| compound | space group | case | theory | remark | result | experiment |
|---|---|---|---|---|---|---|
| C4MoTi6V | R3m | neutral C-site vacancy (next to 6 Ti), 24-atom cell | LDA | - | electronic density of states near the Fermi level (within about 0.4 eV) 0.881 states/eV per atom | - |
| HfAuIn | Cmcm | (001) surface, 8.4 Å film | r²SCAN+SOC | - | electron work function 3.93 eV | - |
| PSSb2Sc4 | Cmmm | - | LDA | doubtful: it includes the strain energy of another functional's geometry | ΔE_mix vs. Cmmm Sc4Sb3S and Cmmm Sc4P3S 94.14 meV/atom | - |
| Al4Rh5Zr(101) | P4/mmm | 8.7 Å film | r²SCAN | - | electron work function 3.86 eV | - |
| SrHN | Pnma | (010) surface, 7.8 Å film | PBEsol | - | VBM depth below vacuum 3.10 eV | - |
| BaIr2GaSn | P4/nmm | (100) surface, 8.9 Å film | HSE06 | - | electron work function 3.41 eV | - |
| Ge7Si | P-4m2 | neutral Si interstitial, 32-atom cell, Si-rich | PBEsol | doubtful | E_form 3.32 eV | - |
| tetragonal perovskite potassium niobate | - | Cr incorporated on the Nb sublattice, 25% Cr | PBEsol | - | total spin moment per cell 0.999 μB; highest spin magnetic moment among all atomic sites 0.904 μB | - |
| AgMg2Ni | Fm-3m | - | r²SCAN | - | cell parameter a 6.330 angstrom | - |
| GePdS | Pca21 | neutral S on the Pd site, 24-atom cell | HSE12s | - | calculated largest gap near EF 0.489 eV; calculated occupied-unoccupied gap 0.489 eV | - |
| LaSn(001) | Cmcm | 8.8 Å film | PBEsol | - | electronic density of states near the Fermi level (within about 0.2 eV) 0.926 states/eV per atom | - |
| InIrO4(001) | P2/c | 7.9 Å film | HSE06 | doubtful | E_vac − E_CBM 6.14 eV | - |
| LaNiSb2 | P4/nmm | neutral Sb self-interstitial, 32-atom cell, from the pure elements | BEEF-vdW | doubtful: it includes the strain energy of another functional's geometry | E_form 2.34 eV | - |
| Ca2InPd2 | C2/c | - | PBEsol | - | compression modulus 65 GPa | - |
| Ga3Pt4SiSr2 | C222 | Ge incorporated on the Ga sublattice (4-fold site), 1 in 9 | optB88-vdW | - | electronic density of states near the Fermi level (within about 0.4 eV) 0.438 states/eV per atom | - |
| Ti2VN3 | P21/m | (010) surface, 8.8 Å film | r²SCAN | doubtful: it includes the strain energy of another functional's geometry | surface energy per unit area 2.65 J/m² | - |
| chalcopyrite silver indium selenide(110) | - | 8.6 Å film | LDA | - | calculated Eg^dir 1.020 eV | bulk AgInSe2 (I-42d): band gap = 1.19 eV (optical transmission edge) |
| Ge2HfNi3(10-10) | P63/mmc | 3.5 Å film | r²SCAN+rVV10 | doubtful: it includes the strain energy of another functional's geometry | surface energy per unit area 1.99 J/m² | - |
| CdMgO2(010) | Pmmn | 9.0 Å film | r²SCAN+D3(BJ) | - | VBM depth below vacuum 5.15 eV | - |
| Cu3O4Sr | Pm-3n | neutral F in an interstitial position, 32-atom cell, from the pure elements | r²SCAN | - | E_form -0.61 eV | - |
| cubic cadmium sulfide | F-43m | Hf incorporated on the Cd sublattice, 1 in 16 | HSE06 | doubtful: the moment doesn't fit the electron count, so bands are partly filled on this k-mesh | calculated largest gap near EF 2.201 eV; calculated occupied-unoccupied gap 0.000 eV; total spin moment per cell 1.75 μB; highest spin magnetic moment among all atomic sites 0.866 μB | undoped CdS (sphalerite, F-43m): band gap = 2.42 eV (298 K) |
| Pb5S2SnTe4 | Pm | Na incorporated on the Pb sublattice (site 3 of 5), 1 in 10 | r²SCAN | - | substitution energy E_sub -0.66 eV | - |
| Au2Nb | I4/mmm | - | OFR2 | - | atomic volume 17.1 Å^3/atom | Au2Nb (P6/mmm): volume = 16.89 Å³/atom (diffraction) |
| AlLiMoOs | F-43m | - | optB86b-vdW | - | electronic density of states near the Fermi level (within about 0.2 eV) 0.130 states/eV per atom | - |